Computed values

When Re4As6Se3 in R3m is calculated with r²SCAN+rVV10, the shear modulus is 74 GPa and the Young's modulus is 182 GPa.
When Cs2CdFe(CN)6 in Fm-3m is calculated with r²SCAN, the shear modulus is 11 GPa and the Young's modulus is 32 GPa.
We ran r²SCAN+U on cubic hafnium vanadate in Pa-3 and found that its shear modulus is 34 GPa and its Young's modulus is 89 GPa. Measurements on HfV2O7 (Pa-3) find a Young's modulus of 73 GPa (film, nanoindentation).
When ZnInGeSb3 in Cm is calculated with r²SCAN+rVV10, the shear modulus is 27 GPa and the Young's modulus is 68 GPa.
When Ba2Mg6Si3 in P-62m is calculated with r²SCAN, the shear modulus is 32 GPa and the Young's modulus is 78 GPa.
When MoPd3 in R-3m is calculated with r²SCAN, the shear modulus is 55 GPa and the Young's modulus is 151 GPa.
We ran r²SCAN on MnFeGa in Pnma and found that its shear modulus is 70 GPa and its Young's modulus is 178 GPa.
When LaSiBr in P-3m1 is calculated with r²SCAN+D4, the shear modulus is 12 GPa and the Young's modulus is 33 GPa.
We ran r²SCAN+D4 on HfTaSe in P4/nmm and found that its shear modulus is 41 GPa and its Young's modulus is 103 GPa.
When Li2LaGe2 in I4/mmm is calculated with r²SCAN, the shear modulus is 40 GPa and the Young's modulus is 95 GPa.
We ran r²SCAN+rVV10 on AgCu2SbSe4 in I-42m and found that its shear modulus is 17 GPa and its Young's modulus is 47 GPa.
We ran r²SCAN+rVV10 on Pd2AuBi in Fm-3m and found that its shear modulus is 24 GPa and its Young's modulus is 69 GPa.
When mercury hydroxyfluoride in P2_12_12_1 is calculated with r²SCAN+rVV10, the shear modulus is 13 GPa and the Young's modulus is 35 GPa.
We ran r²SCAN on PdSnSe2 in Pbcm and found that its shear modulus is 20 GPa and its Young's modulus is 54 GPa.
When Ta2Ir3B5 in Imm2 is calculated with r²SCAN, the shear modulus is 191 GPa and the Young's modulus is 473 GPa.
When Fe3Rh3Sn2 in Pmmm is calculated with r²SCAN, the shear modulus is 57 GPa and the Young's modulus is 153 GPa.